| Formula | Space group | Theory | Remark | Result | measured |
|---|---|---|---|---|---|
| SrGeS3 | No. 12 | HSE06 hybrid DFT | - | calculated minimum vertical gap between the valence and conduction bands 3.30 eV; calculated band gap in the presence of spin-orbit coupling 2.98 eV | - |
| C14H28CoN2O16P4 | P-1 | HSE06 hybrid DFT | - | calculated minimum vertical gap between the valence and conduction bands 5.04 eV | - |
| Rh5Pd | Cmmm | r2SCAN meta-GGA | - | E_f 0.06 eV atom⁻¹ | - |
| Cu3NbTe3S | R3m | HSE06 hybrid DFT | - | calculated minimum vertical gap between the valence and conduction bands 2.15 eV; calculated band gap in the presence of spin-orbit coupling 1.39 eV; calculated Eg^dir (with SOC) 2.13 eV | - |
| CaCoF5 | C2/m | r2SCAN+U | - | energy separation to the next valence band of the same spin 0.00 eV | - |
| K2TeClF5 | No. 14 | r2SCAN meta-GGA | - | me* 2.50 m_0 | - |
| Pd2Au3Bi2 | No. 2 | r2SCAN meta-GGA | - | E_f -0.08 eV atom⁻¹ | - |
| Zr6AgBi2 | No. 189 | r2SCAN meta-GGA | - | density of states at the Fermi level 0.76 per eV per atom | - |
| Sn3AsTeS | P21/m | r2SCAN+rVV10 | - | partial DOS of S 3p states at EF per eV and S atom 0.071 | - |
| RbKPt2O4 | Amm2 | r2SCAN meta-GGA | - | Vzz at the Rb nucleus -2.51 ×10²¹ V/m²; quadrupole asymmetry parameter for rubidium 0.31; Rb NQCC (absolute value) 8.12 MHz; highest Rb NQR frequency 4.12 MHz; Vzz at the K nucleus -1.09 ×10²¹ V/m²; quadrupole asymmetry parameter for potassium 0.20 | - |
| CsAuTe | Pmma | r2SCAN+rVV10 | - | electron DOS mass mde 0.46 m_0; effective conduction band density of states (300 K) 7.9e+18 cm⁻³; CB1–CB2 separation 0.56 eV; hole effective mass 0.76 m_0; valence band DOS mass 0.73 m_0; effective density of states for holes at T = 300 K 1.5e+19 cm⁻³ | - |
| LaPmBr5 | No. 11 | r2SCAN+rVV10 | - | m*h,b 5.5 m_0; effective mass of holes in the [101] direction 11 m_0 | - |
| Sc3TiIr4 | P4/mmm | r2SCAN meta-GGA | - | real part ε1 of the complex permittivity for 633 nm light -2.3; dielectric loss factor ε″ at 633 nm wavelength 18 | - |
| MnNi3 | No. 166 | r2SCAN meta-GGA | - | NN Ni–Ni separation 2.45 Å; NN Mn–Ni separation 2.51 Å | - |
| Rb3Ca2Br3Cl4 | No. 71 | r2SCAN+rVV10 | - | Vzz at the Ca nucleus 1.10 ×10²¹ V/m²; quadrupole asymmetry parameter for calcium 0.33; Ca NQCC (absolute value) 1.08 MHz; highest Ca NQR frequency 0.229 MHz | - |
| Fe5Ni4 | No. 139 | r2SCAN meta-GGA | - | interband part of Im ε(ω) at a photon energy of 3 eV 15; interband part of Im ε(ω) at a photon energy of 5 eV 5.7 | - |
| LiCrP2Se6 | No. 5 | r2SCAN+rVV10 | - | magnetization M 0.30 Bohr magnetons per atom | - |
| Zr3NbC2N2 | R-3m | r2SCAN meta-GGA | metallic, and in good metals electrons carry most of the heat | electron thermal conductivity ke at 300 K (WF law) 32 W/m·K; B/G 1.46; longitudinal wave velocity 8.37 km/s; transverse acoustic velocity 5.01 km/s; mean sound velocity vm 5.54 km/s; θD 718 K; minimum lattice thermal conductivity κ_min 1.9 W/m·K | - |
| Sr2Pt3Sn4Ge | No. 115 | r2SCAN meta-GGA | - | width of the energy range where the principal components of Re ε differ in sign 0.00 eV; mean interband ε″ (800–2500 nm) 43 | - |
| Ta2VW | No. 225 | r2SCAN meta-GGA | - | average Bader volume of Ta 16.5 Å3; average Bader volume of V 11.9 Å3; average Bader volume of W 21.4 Å3 | - |
| Lu(OH)2Br | No. 62 | r2SCAN+rVV10 | - | cell volume per atom 12.1 Å³/atom | - |
| Rb4CdPu3O12 | No. 229 | r2SCAN meta-GGA | - | NN Pu–O separation 1.93 Å; NN Cd–O separation 2.35 Å; NN Rb–O separation 3.03 Å | - |
| CeIr2Sn2 | P4/nmm | r2SCAN meta-GGA | - | cell volume per atom 21.6 Å³/atom | volume 20.33 Å³/atom (diffraction) |
| V5Co | No. 65 | r2SCAN meta-GGA | - | width of the energy range where the principal components of Re ε differ in sign 0.00 eV; mean interband ε″ (800–2500 nm) 51 | - |